DFT results

DFT-HSE06 predicts that the Tl(Cs) defect in vacancy-ordered double perovskite Cs2TeCl6 (site fraction 1/8) has a calculated width of the largest electronic gap close to EF of 3.630 eV and a calculated HOMO-LUMO gap of 3.630 eV. As measured, undoped Cs2TeCl6 (Fm-3m) has an optical gap of 2.51 eV (powder, optical absorption edge).
PBE+D3(BJ) gives hexagonal Mo2SSe3 in #187 a calculated width of the largest electronic gap close to EF of 0.386 eV and a calculated HOMO-LUMO gap of 0.386 eV.
DFT-r2SCAN gives the P(O) defect in trigonal TiO2 in #152 (site fraction 1/18) (remark: doubtful) a calculated width of the largest electronic gap close to EF of 1.116 eV. In the lab, undoped TiO2 (anatase, I41/amd) shows a band gap of 3.2 eV (bulk value).
DFT-HSE06 gives Bi substituting for Sn in SnSiO4 in Cmmm (1 in 4) (remark: doubtful: a missing or small moment may come from starting with too little spin, or none) a calculated width of the largest electronic gap close to EF of 1.800 eV, a calculated HOMO-LUMO gap of 0.000 eV, a net spin magnetization integrated over the cell of 0.000 μ_B and a largest local spin magnetic moment μ_spin of 0.000 μ_B.
rev-vdW-DF2 predicts that 2H-PbI2 in P-3m1 (under -3% of biaxial strain in the (0001) plane) has a calculated width of the largest electronic gap close to EF of 2.191 eV and a calculated HOMO-LUMO gap of 2.191 eV. Measurements on unstrained PbI2 (P-3m1) find a band gap of 2.5 eV.
PBE0 gives InGaAl2N4 in Cm a calculated width of the largest electronic gap close to EF of 3.692 eV and a calculated HOMO-LUMO gap of 3.692 eV.
mBJ predicts that monoclinic BiSbO4 in #15 has a calculated width of the largest electronic gap close to EF of 3.504 eV and a calculated HOMO-LUMO gap of 3.504 eV.
PBE0@PBE predicts that rhombohedral KPt2S3 in #166 has a calculated width of the largest electronic gap close to EF of 2.802 eV and a calculated HOMO-LUMO gap of 2.802 eV.